Computed values

[r²SCAN+rVV10, for the best-conducting or the mean polarisation] 4Hb-TaS2 (space group P63/mmc), wavelength: 633, thickness: 10 (remark: above a zero of ε1 at 1.45 eV that is too damped to count): energy of the lowest plasmon for the best-conducting or the mean polarisation = 22.15 eV
[PBEsol, at 300 K with vibrations] Ba4Sb3 (space group I-43d): volume at 300 K with vibrations by PBEsol = 39.94 Å³ per atom
[r2SCAN] TiZrSr2O6 (space group P21/c): formation energy = -3.51 eV/atom
[HSE06] CrTlRbO4 (space group Pnma): calculated least direct gap = 3.55 eV
[HSE06] aluminium thiophosphate (space group I-4): calculated band gap = 3.22 eV
[HSE06] Na3TaO4 (space group P2/c): calculated band gap = 6.33 eV
[PBEsol, at 300 K with vibrations] Cd3Tm (space group Cmcm): volume at 300 K with vibrations by PBEsol = 22.28 Å³ per atom; vs measured: volume = 22.60 Å³/atom (diffraction)
[r2SCAN] MgLiAs (space group P4/nmm): formation energy = -0.76 eV/atom
[r2SCAN] AlZn (space group P63/mmc): width of the hyperbolic range of photon energy = 0.00 eV, chroma C* = 1, lightness L* = 95, redness a* = 0.00, yellowness b* = -1, least plasma energy over polarisations = 8.95 eV
[r2SCAN] Mo2Ti3Si3C (space group P63/mcm): net magnetic moment = 0.00 μB/atom
[PBEsol, Reuss's bound at 300 K] ScNbGaC (space group P-6m2): Reuss bulk modulus at 300 K by PBEsol = 134 GPa
[PBEsol, from the Fermi surface] Al2Th2C3 (space group C2/m): mean plasma frequency = 2.17 eV
[HSE06] ScAu3Cl6 (space group R-3): calculated band gap = 2.73 eV
[r²SCAN+rVV10] AlSiCN (space group P3m1): volume = 10.3 Å³/atom
[r2SCAN] ZnB2H8 (space group I4122): density = 1.10 g/cm³, energy above competing phases = 6 meV/atom, cohesive energy = 3.02 eV/atom
[r²SCAN+rVV10] Al3PbTe4 (space group R-3m): volume = 33.0 Å³/atom